First-principles data

formula & space group & theory & cell volume per atom [A^3/atom] & expt. \\
\hline
Bi$_2$Br$_3$CuO$_2$ & Cmcm & vdW-DF3-opt2 & 21.9 & - \\
Al$_2$PtY & Cmcm & DFT (r2SCAN) & 19.0 & - \\
AgAs$_2$BS$_5$ & P2 & DFT (r2SCAN) & 25.0 & - \\
Te$_2$Zn$_2$Zr$_7$ & Imm2 & DFT (r2SCAN) & 22.1 & - \\
Cu$_2$F$_7$K & Immm & DFT (r2SCAN) & 12.8 & - \\
BiCaLi & P$\bar{6}$2m & r2SCAN+rVV10 & 26.1 & - \\
B$_4$Nb & C2/m & DFT-PBE & 8.3 & - \\
STl$_2$ & P$\bar{3}$m1 & vdW-DF-cx & 29.6 & volume 28.71 Å³/atom (diffraction) \\
Cd2AsI2 & P21/c & r2SCAN+rVV10 & 30.7 & - \\
Cs4SrBi2 & P42/mcm & r2SCAN+rVV10 & 49.0 & - \\
Bi$_4$S$_3$Te$_3$ & Pm & DFT-PBE & 33.0 & - \\
BrCl$_5$Cs$_2$Sb & P4/mmm & HSEsol & 32.5 & - \\
Co$_2$HfZn & Fm$\bar{3}$m & DFT (r2SCAN) & 13.6 & - \\
AlCo$_4$Nb$_2$Si & P4/mmm & DFT (r2SCAN) & 12.8 & - \\
As$_2$CdCs$_4$ & R$\bar{3}$m & DFT (r2SCAN) & 48.5 & - \\
alpha-cristobalite O$_2$Si & P4$_1$2$_1$2 & r2SCAN0 & 14.4 & volume 14.11 Å³/atom (10 K, diffraction) \\